DFT results

crystal	symmetry	case	functional	remark	result	observed
orthorhombic GePSe	Pnna, orthorhombic	-	r²SCAN+rVV10	-	bulk modulus K 27 GPa	-
tetragonal Mn<sub>2</sub>RhTe<sub>2</sub>	P-4m2, tetragonal	-	r2SCAN meta-GGA	-	calculated E<sub>g</sub> 0.0 eV	-
monoclinic Li<sub>2</sub>ZrO<sub>3</sub>	C2/c, monoclinic	-	HSE06 hybrid DFT	-	calculated E<sub>g</sub> 5.5 eV	smallest direct gap 5.5 eV (powder, UV-vis diffuse reflectance)
Bi2O3	P-421c	-	r2SCAN meta-GGA	-	E<sub>form</sub> -1.3 eV/atom	Bi2O3 (P21/c): formation enthalpy -138 kcal/mol, or -1.2 eV/atom (298 K)
AcRu2Si2	I4/mmm	-	r2SCAN meta-GGA	-	total magnetic moment per atom 0.0 Bohr magnetons per atom	-
monoclinic Sc<sub>2</sub>TiO<sub>5</sub> (10-1)	C2/c, monoclinic	-	HSE06, as a correction to r²SCAN	about 0.9 eV more on a face of like energy	HSE06 electron affinity 2.84 eV; HSE06 ionization potential 7.50 eV	-
tetragonal Mg<sub>8</sub>Ni<sub>7</sub>Ru<sub>2</sub>Rh<sub>7</sub>In<sub>8</sub>	P-4m2, tetragonal	-	r2SCAN meta-GGA	-	total magnetic moment per atom 0.0 Bohr magnetons per atom	-
monoclinic HfSn<sub>3</sub>O<sub>8</sub>	P2/c, monoclinic	-	the study of doping limits (r²SCAN, against HSE06's band edges)	-	p-type doping limit relative to the valence band maximum 0.92 eV; n-type Fermi-level limit below E<sub>C</sub> -1.26 eV	-
monoclinic Zn<sub>2</sub>Be<sub>4</sub>SeS<sub>5</sub>	Cm, monoclinic	-	HSE06 hybrid DFT	-	HSE06 hole complexity factor 1.7; minimum effective mass of holes over all directions at the HSE06 level 0.26 m_0; maximum effective mass of holes over all directions with the HSE06 hybrid functional 3.32 m_0; smallest HSE06 direct gap between the top two valence bands near the band edge 0.11 eV; assured hole Fermi surface complexity factor (HSE06) 1.7; assured hole density-of-states effective mass (HSE06) 0.79 m_0	-
orthorhombic ZrPtSi	Pnma, orthorhombic	-	r2SCAN meta-GGA	-	shear modulus of elasticity 109 GPa; elastic modulus 275 GPa	-
hexagonal AgHF<sub>2</sub>	P-6m2, hexagonal	-	r2SCAN meta-GGA	-	total magnetic moment per atom 0.0 Bohr magnetons per atom	-
CaHfN2	R-3m	(10-14) surface	r2SCAN meta-GGA	on (10−14), N next to Ca, H to N	r2SCAN dissociative adsorption energy of NH<sub>3</sub> (adjacent fragments) -0.92 eV	-
tetragonal H<sub>2</sub>SiCO	P4/m, tetragonal	-	r²SCAN+rVV10	-	total magnetic moment per atom 0.0 Bohr magnetons per atom	-
orthorhombic CsYMgSe<sub>3</sub>	Cmcm, orthorhombic	-	r²SCAN+rVV10	-	E<sub>form</sub> -1.8 eV/atom	-
cubic IrAu<sub>15</sub>Al<sub>32</sub>	Im-3m, cubic	-	r2SCAN meta-GGA	-	ρ<sub>calc</sub> 7.69 g/cm3; decomposition energy ΔE<sub>d</sub> (compound minus competing phases) 1 meV atom⁻¹; cohesion energy 4.12 eV/atom; electronic density of states at the Fermi level N(E<sub>F</sub>) 0.26 per eV per atom	-
triclinic Be<sub>6</sub>Ga<sub>8</sub>AlSi<sub>6</sub>B<sub>3</sub>N<sub>24</sub>	P1, triclinic	-	HSE06 hybrid DFT	-	total magnetic moment per atom 0.0 Bohr magnetons per atom	-